Calculated properties

| Compound | Symmetry | System | Theory | Remark | Result | expt. |
|---|---|---|---|---|---|---|
| Cd<sub>2</sub>Hg<sub>4</sub>S<sub>3</sub>Se<sub>3</sub> | P3m1 | under biaxial strain of +1.2% in the (0001) plane | Stillinger-Weber (force field) | - | average volume per atom 26.8 Å³ per atom | - |
| CsHgAs<sub>3</sub>O<sub>6</sub> | R3 | - | HSE06@PBE | - | calculated lowest direct bandgap 3.059 eV | - |
| Ta<sub>2</sub>MoSi<sub>2</sub> | P4/mbm | - | PET-OMat-S (machine-learned potential) | - | ΔH<sub>f</sub> -0.49 eV atom⁻¹ | - |
| Ga<sub>2</sub>Al<sub>4</sub>P<sub>3</sub>As<sub>3</sub> | Cm | - | r2SCAN | - | unit cell dimension a 20.46 Å; b 3.940 Å; lattice parameter c 6.820 Å; ρ 3.620 g cm⁻³; mean nearest-neighbor separation 2.390 Å; conventional unit cell angle β 109.4 degrees | - |
| Hf<sub>2</sub>Ge | I4/mcm | biaxially strained by +1.6% in the (110) plane, cell otherwise fixed | HISS+SOC | - | calculated band gap 0.00 eV | unstrained Hf2Ge (I4/mcm): band gap = 0 eV (metallic, no gap) |
| MoIr<sub>3</sub>Co<sub>2</sub> | P-6m2 | - | r2SCAN | - | magnetic moment per atom 0.75 μB/atom | - |
| Mn3Cr5Fe3Si5 | R3m | - | r2SCAN | doubtful | calculated band gap 0.00 eV | - |
| MgGe<sub>6</sub> | Cmcm | - | r2SCAN | - | ρ 5.000 g cm⁻³; mean nearest-neighbor separation 2.580 Å; unit cell dimension a 3.983 Å; b 11.90 Å; lattice parameter c 12.90 Å; average Mg-site bond length (14 nearest neighbors) 3.418 Å | - |